With r²SCAN, we obtain for InAl5As3Sb3 [P3m1] a unit cell dimension a of 4.243 Å, a c of 20.80 Å, a theoretical density of 4.298 g/cc and a mean NN distance of 2.552 Å.

With LDA, we obtain for Fe3Ge [Pm-3m] a density of states N(E) averaged over approximately E_F ± 0.2 eV of 0.937 states/eV per atom, an average v_F of 2.132 10⁵ m/s, a spin polarisation in the vicinity of the Fermi level of -67.85 % and a largest atomic spin magnetic moment of 2.113 μB. Measurements on it find an ordered moment of 2.2 μB (for Fe, by magnetisation measurements).

With optB88-vdW, we obtain for GeSe2 [P-3m1] (remark: doubtful) a density of states N(E) averaged over approximately E_F ± 0.4 eV of 0.361 states/eV per atom.

Calculations on V2IrC [R3m] with PET-OMAD-S (machine-learned potential) yield a lowest optical phonon frequency at Γ (imaginary shown as negative) of 122.2 cm⁻¹.